First-principles data

vdW-DF run on tetragonal AGS, (110) slab, 8.2 Å film finished: calculated smallest direct gap = 1.834 eV; vs experiment: bulk AgGaS2 (chalcopyrite, I-42d): band gap 2.6 eV (direct, approximate)
DFT-HSE06 run on Sb2STe2 [R3m, no. 160], ultrathin sheet, 1 layer finished: calculated smallest direct gap = 1.195 eV
HSE06@PBE run on zinc-blende boron monophosphide [F-43m, no. 216], (110) slab, 11.3 Å film finished: calculated smallest direct gap = 2.000 eV; vs experiment: BP (F-43m): smallest direct gap 4.25 eV (film, photo- and electroreflectance)
HSE06@PBE run on ZrHfS4 [P2/m, no. 10] finished: calculated smallest direct gap = 1.820 eV
DFT-PBE run on ZnSiN2 [R3m], (11-20) surface, 9.2 Å film finished: calculated smallest direct gap = 1.131 eV
HSE06@PBE run on trimagnesium diphosphide [Pn-3m, no. 224], (111) slab, 13.8 Å film finished: calculated smallest direct gap = 2.059 eV; vs experiment: bulk Mg3P2 (Ia-3): band gap 1.6 eV (approximate value)
DFT (LDA) run on yttrium(III) chloride [C2/m, no. 12], ultrathin sheet, 1 layer finished: calculated smallest direct gap = 4.831 eV
optB88-vdW run on WSTe [P6_3mc, no. 186], ultrathin sheet, 2 layers (remark: doubtful: the gap is so narrow that the bands may be crossed or inverted) finished: calculated smallest direct gap = 0.489 eV
PBE0@PBE run on Rb4HCl3 [P4/mmm] finished: calculated smallest direct gap = 5.308 eV
DFT-PBE run on Si3H, ultrathin sheet, with Br for the outermost H finished: calculated smallest direct gap = 1.501 eV
HSE06@PBE run on AlInS3 [P6_3/mmc, no. 194], (10-10) slab, 13.5 Å film finished: calculated smallest direct gap = 1.830 eV
PBE0@PBE run on Al2GaP2As [P3m1] finished: calculated smallest direct gap = 3.037 eV
HSE06@PBE run on SnSeS [Imma, no. 74], (110) slab, 10.6 Å film finished: calculated smallest direct gap = 1.312 eV
HSE06@PBE run on matlockite-type SrFBr finished: calculated smallest direct gap = 6.410 eV
HSE06@PBE run on 2H-zinc(II) sulfide, (10-10) slab, 13.1 Å film finished: calculated smallest direct gap = 3.426 eV; vs experiment: bulk ZnS (2H, P63mc): band gap 3.91 eV (2 K, gap at Gamma)
HSE06@PBE run on fluorite-type strontium difluoride, (110) slab, 12.2 Å film finished: calculated smallest direct gap = 7.470 eV
DFT-HSE06 run on Zn2Mg3O5 [Immm, no. 71], (010) slab, 8.6 Å film finished: calculated smallest direct gap = 3.919 eV
HSE06@PBE run on SnSiGe2 [I-42d, no. 122], (110) slab, 6.3 Å film, hydrogen-capped finished: calculated smallest direct gap = 2.030 eV
PBE0@PBE run on caesium hexafluorogermanate [Fm-3m, no. 225], (110) slab, 9.7 Å film finished: calculated smallest direct gap = 8.863 eV
PBE+D3 run on aluminium nitride finished: calculated smallest direct gap = 4.505 eV; vs experiment: band gap 6.2 eV (adamantine, 300 K)
DFT-PBE run on Al4InP5 [R3m, no. 160] finished: calculated smallest direct gap = 2.038 eV
DFT-r2SCAN run on FeSi-type ruthenium monosilicide finished: calculated smallest direct gap = 0.402 eV; vs experiment: band gap 0.26 eV (electrical transport)
HSEsol run on B2NP [R3m, no. 160] finished: calculated smallest direct gap = 2.275 eV
HSE06@PBE run on MgK2Cl4 [I4/mmm, no. 139], (100) slab, 7.4 Å film finished: calculated smallest direct gap = 5.886 eV